Computed values

hexagonal potassium silver selenide (K5AgSe3) (space group P-62m, #189) (+1.5% (0001) biaxial strain) was studied in DFT (r2SCAN), where its theoretical minimum direct energy gap equals 1.470 eV. Si2CGe (space group P3m1) was studied in LDA (VWN), where its mean density of states in a window of roughly ±0.2 eV centred on EF equals 0.222 states/eV per atom and its average Fermi velocity equals 4.877 10⁵ m/s. Within DFT (PBE), an atomically thin sheet of AsSbSTe2 is found to have a lowest ω_opt(Γ) (< 0 if imaginary) of 41.41 cm^-1. Within DFT (PBE), cubic perovskite CaZrO3 is found to have a mass density of 4.233 g/cm³, a mean NN distance of 2.235 Å, a length of lattice vector a of 4.128 Å and an average of the 12 shortest interatomic distances from the Ca site of 2.919 Å. When it is measured, a = 4.02 Å (diffraction). When CaZrO3 (perovskite type, Pnma) is measured, the density is 4.621 g/cm³ (X-ray cell volume). rhombohedral intermetallic PtCu2Al (space group R3m, #160) was studied in optB88-vdW, where its mean density of states in a window of roughly ±0.2 eV centred on EF equals 0.247 states/eV per atom. Within PBE+U, monoclinic manganese titanium molybdenum oxide (Mn2TiMoO7) (space group Cm, #8) is found to have a conduction-band effective mass of 2.39 mₑ. An atomically thin sheet of SnBiSbTe4 (uniaxial ΔL/L0 = +3% along the in-plane direction orthogonal to a shortest lattice vector) was studied in DFT (PBEsol), where its IP equals 5.15 eV. orthorhombic LaTaO4 (-3.6% (001) biaxial strain) was studied in DFT (PBE) (remark: doubtful), where its hole conductivity effective mass (directional harmonic mean) equals 1.587 mₑ. Within PET-OMat-S (machine-learned potential), cubic Sn8Ge7C (space group F-43m, #216) is found to have a lowest ω_opt(Γ) (< 0 if imaginary) of 27.94 cm^-1. Within MACE-MPA-0 (machine-learned potential), monoclinic MgZnGe2O4 (space group Cm, #8) is found to have a heat of formation of -1.56 eV/atom. Within DFT (LDA), trigonal cadmium chloride (CdCl2) (space group P-3m1, #164) is found to have an atomic volume of 22.9 A^3/atom. When CdCl2 (R-3m) is measured, the volume is 24.94 Å³/atom (diffraction). Within DFT (PBEsol), WO3 (space group Pm-3m) is found to have a ν_VRH of 0.276, a speed of sound (longitudinal, polycrystalline) of 7.806 km s⁻¹, a speed of sound (shear waves, polycrystal) of 4.342 km s⁻¹ and a Debye temperature from elastic constants of 600.1 K. As measured, WO3 (phase not stated) has a Debye temperature of 380 K (1 to 55 K, calorimetric, heat capacity).